{"compound": "GeSiN₂O", "space_group": "Cc", "system": "+2% strain along the [010] axis, no transverse cell relaxation", "method": "DFT (PBEsol)", "remark": "without LO-TO splitting", "highest Γ-point phonon frequency [cm-1]": 982}
{"compound": "WPtSi", "space_group": "Pnma", "method": "DFT (PBEsol)", "formation enthalpy [eV per atom]": -0.34}
{"compound": "KLaTi2O6", "space_group": "Amm2", "system": "+1% uniaxial strain along [100]", "method": "PET-OMAD-S (machine-learned potential)", "volume per atom [Å³/atom]": 12.0}
{"compound": "LaScO₃", "space_group": "C2/m", "system": "-1.5% isotropic strain within the (100) plane", "method": "r2SCAN meta-GGA", "volume per atom [Å³/atom]": 16.0, "measured": "unstrained LaScO3 (Pnma): volume 13.31 Å³/atom (diffraction)"}
{"compound": "YGaN₂", "space_group": "P3m1", "method": "DFT (PBE)", "isotropic shear modulus μ (Hill approximation) [GPa]": 37.57, "Young's modulus E in the Hill approximation [GPa]": 101.9, "C11 [GPa]": 174.2, "C12 [GPa]": 82.77, "C13 [GPa]": 94.82}
{"compound": "InSc₂N₃", "space_group": "P3̄m1", "method": "DFT (PBE)", "theoretical minimum direct band gap [eV]": 2.103}
{"compound": "Mg₃ZnSe₄", "space_group": "Pm3̄m", "method": "PET-OMat-S (machine-learned potential)", "isotropic shear modulus μ (Hill approximation) [GPa]": 38.95, "Young's modulus E in the Hill approximation [GPa]": 95.53, "C11 [GPa]": 109.9, "C12 [GPa]": 32.34, "C44 [GPa]": 39.07, "Poisson's ratio (Hill)": 0.226}
{"compound": "cubic ZnS", "system": "under +1.2% shear between [001] and [110]", "method": "PET-MAD-S 1.6+D3(BJ) (machine-learned potential)", "E_strain [meV atom⁻¹]": 0.391, "σ_shear [GPa]": 0.561}
{"compound": "In₅AlN₆", "space_group": "Cm", "system": "under 5 GPa pressure", "method": "SevenNet-l3i5 (machine-learned potential)", "volume per atom [Å³/atom]": 14.6}
{"compound": "HgZn₅Te₆", "space_group": "Cm", "method": "WC", "remark": "doubtful: it includes the strain energy of another functional's geometry", "formation enthalpy [eV per atom]": -0.36}
{"compound": "Cd₃SnTe₄", "space_group": "Imma", "method": "DFT (PBE)", "formation enthalpy [eV per atom]": -0.29}
{"compound": "WMo₇N₈", "space_group": "P6̄m2", "system": "+1.6% isotropic strain within the (0001) plane", "method": "PET-OMat-S (machine-learned potential)", "volume per atom [Å³/atom]": 10.4}